formula  space group  case  expt.  functional  remark  result
SrCaSb  I4/mmm  at p = 6 GPa  -  BEEF-vdW  -  lowest zone-centre optic mode frequency (negative when imaginary) 66.15 cm⁻¹
Ca₂MgH₆  P-3m1  -  -  PBEsol  without LO-TO splitting  highest optical phonon frequency at Γ 1365 cm⁻¹
Ruddlesden-Popper Sr₂TiO₄  I4/mmm  -  Sr2TiO4 (I4/mmm): thermal conductivity 2.9 W/(m K) (film, 200 nm, along c, 295 K, time-domain thermoreflectance)  r2SCAN  -  lowest zone-centre optic mode frequency (negative when imaginary) 118.2 cm⁻¹; average κ_L at 300 K 6.593 W/(m·K); phonon thermal conductivity perpendicular to the c-axis at 300 K 7.147 W/(m·K); κ_L along the c axis at 300 K 5.486 W/(m·K); directionally averaged lattice thermal conductivity at 300 K without isotope scattering 6.620 W/(m·K)
In4Al3As2Sb5  R3m  +2% uniaxial strain along [0001]  -  HSE06  -  E_strained − E_unstrained 3.486 meV per atom; σ (uniaxial, tension positive) 1.824 GPa
Ag₂GeSSe₂  Imm2  -  -  PET-MAD-S 1.6 (machine-learned potential)  -  ΔH_f -0.23 eV atom⁻¹
Cu₃AsSe₄  P-43m  at p = 1 GPa  -  LDA  -  density of states within about 0.2 eV of the Fermi energy 0.391 states/eV per atom
Ba2Br5  Ibam  -1.5% biaxial strain in the (001) plane  -  r2SCAN  -  first-shell Br bond distance (max.) 3.877 angstrom; (001) out-of-plane strain 0.625 %
Ca4Sn2TeSe5  C2/m  -  -  r2SCAN  -  reciprocal of the direction-averaged inverse hole effective mass 0.357 mₑ; energy relative to the composition-weighted average of Ca₂SnTe₃ and Ca₂SnSe₃ in their P-3m1 forms 25.41 meV per atom